crystal & space group & case & functional & remark & result & experiment \\
\hline
YSc2InN4 & I-4m2 & uniaxial [110] strain of -3%, laterally clamped & DFT (LDA) & - & elastic strain energy 13.57 meV atom⁻¹; σ (uniaxial, tension positive) -12.37 GPa & - \\
Sn2Si3 & Cm & +2% biaxial strain in the (001) plane & DFT-PBEsol & - & V/N 26 Å³ per atom & - \\
LiGdSiO4 & Pnma & - & PBE+U & - & enthalpy of formation -3.4 eV/atom & - \\
CoPd & Pmm2 & FM ordering & SCAN & - & density of states N(E) averaged over approximately EF ± 0.2 eV 0.798 states/eV per atom; spin polarization near EF -68.95 %; largest on-site spin moment 2.100 Bohr magnetons & CoPd (phase not stated): ordered moment 1.97 μB (for Co, neutron diffraction) \\
ScInAlN3 & Imm2 & - & MACE-MPA-0 (machine-learned potential) & - & V/N 11 Å³ per atom & - \\
ordered In0.5Ga0.5N & Pmn21 & biaxially strained by +2% in the (001) plane & PBE0@PBE & - & theoretical electronic band gap 1.8 eV & In0.5Ga0.5N (alloy, wurtzite, P63mc): band gap 1.75 eV (film, 295 K, optical absorption) \\
ZnSc2S2Se2 & Cmm2 & - & DFT (LDA) & - & lowest q = 0 optical phonon frequency ν_opt (minus sign if imaginary) 35.48 cm-1 & - \\
Sr2HfTiO6 & P4/mmm & - & MACE-MPA-0+D3(BJ) (machine-learned potential) & - & enthalpy of formation -3.5 eV/atom & - \\
TiTaAl4 & Imma & - & DFT-PBEsol & - & largest Al–ligand distance in the first coordination shell 2.927 angstrom & - \\
Hf2Ru2VN5 & I4/mmm & - & DFT (LDA) & - & magnetic moment 0.1 μB per atom & - \\
HfSTe & - & atomically thin sheet, biaxial strain ε∥ = +1.5% & PET-MAD-S 1.6+D3(BJ) (machine-learned potential) & - & lowest q = 0 optical phonon frequency ν_opt (minus sign if imaginary) 67.52 cm-1 & - \\
HfTi2VO8 & P2 & -2% uniaxial strain parallel to [010] & DFT (LDA) & doubtful & density of states N(E) averaged over approximately EF ± 0.4 eV 0.275 states/eV per atom; spin polarization near EF 78.53 % & - \\
CuGaAsBr & I212121 & under +1.12% shear between [100] and [010] & hybrid DFT (HSE06) & - & theoretical electronic band gap 1.0 eV & - \\
NiAs-type aluminium arsenide & - & - & GFN1-xTB (tight binding) & doubtful: it relaxed to a cell whose proportions differ from the given one's by over 8% & bulk modulus 85 GPa & bulk modulus 73 GPa (NiAs type, high-pressure phase, extrapolated to zero pressure, EDXD) \\
Cs2Fe2Cl3I3 & Cm & - & DFT-PBE & - & enthalpy of formation -1.1 eV/atom & - \\
Mn2CoNi & Pmmm & under 4 GPa & DFT-PBE & - & a-axis lattice constant 2.488 angstrom; b-axis length 3.536 angstrom; c 4.980 angstrom; density 8.624 g/cc; mean nearest-neighbour (NN) spacing 2.470 angstrom; shortest Ni nearest-neighbour distance 2.488 angstrom & - \\
ordered WS1.5Te0.5 & P3m1 & -1.2% uniaxial strain parallel to [1-100] & GLLB-SC & - & theoretical electronic band gap 0.9 eV & - \\
TaWS4 & - & atomically thin sheet, biaxial strain ε∥ = +4.5% & DFT-PBEsol & - & mean nearest-neighbour (NN) spacing 2.445 angstrom; distance between the outermost atomic planes 3.025 angstrom; shortest S nearest-neighbour distance 2.436 angstrom; largest S–ligand distance in the first coordination shell 2.500 angstrom & - \\
CuGeO2 & P4/nmm & - & DFT (LDA) & - & V/N 14 Å³ per atom & - \\
SnPtSe4 & - & sheet & PET-OMat-S (machine-learned potential) & - & average in-plane Young's modulus of the sheet 61.24 N/m & - \\
PbZrBr6 & - & atomically thin sheet, biaxial strain ε∥ = +3% & DFT-PBEsol & - & elastic strain energy 4.924 meV atom⁻¹; average in-plane stress (tensile positive) 0.459 N/m & - \\
Ga6Al2N7P & Cm & - & PET-OMat-S (machine-learned potential) & without LO-TO splitting & maximum zone-center phonon frequency (no LO-TO splitting) 714 cm-1 & - \\
ZrN & P63/mmc & - & DFT-PBEsol & - & density of states N(E) averaged over approximately EF ± 0.2 eV 0.349 states/eV per atom & - \\
In2Ga6Te3Se5 & P3m1 & under 2 GPa & HSE06@PBE & - & theoretical minimum direct band gap 1.042 eV & - \\
ordered Ga0.75Al0.25P & P3m1 & - & MACE-MPA-0 (machine-learned potential) & - & lowest q = 0 optical phonon frequency ν_opt (minus sign if imaginary) 65.84 cm-1 & - \\
TaMo & Cmmm & biaxially strained by +2.25% in the (100) plane & DFT-PBE & - & V/N 17 Å³ per atom & - \\
La2CoCuSb4 & P-4m2 & - & r2SCAN+rVV10 & - & density of states N(E) averaged over approximately EF ± 0.2 eV 0.436 states/eV per atom; spin polarization near EF -20.89 %; largest on-site spin moment 1.708 Bohr magnetons & - \\
PtIr3GeSi3 & Pm & - & DFT-PBE & - & enthalpy of formation -0.6 eV/atom & - \\
TaNb2WO8 & Cmm2 & - & DFT (LDA) & - & enthalpy of formation -2.7 eV/atom & - \\
WMo2ReSe8 & Pmm2 & (010) biaxial strain, ε∥ = +2%, ε⊥ = 0 & optB86b-vdW & - & density of states N(E) averaged over approximately EF ± 0.4 eV 0.243 states/eV per atom & - \\
hexagonal tungsten monocarbide & P-6m2 & biaxially strained by +3% in the (0001) plane & DFT (r2SCAN) & - & V/N 11 Å³ per atom & unstrained WC (P-6m2): volume 10.38 Å³/atom (300 K, diffraction) \\
K2NiF4-type Sr2HfO4 & - & - & LAK & - & theoretical minimum direct band gap 4.705 eV & - \\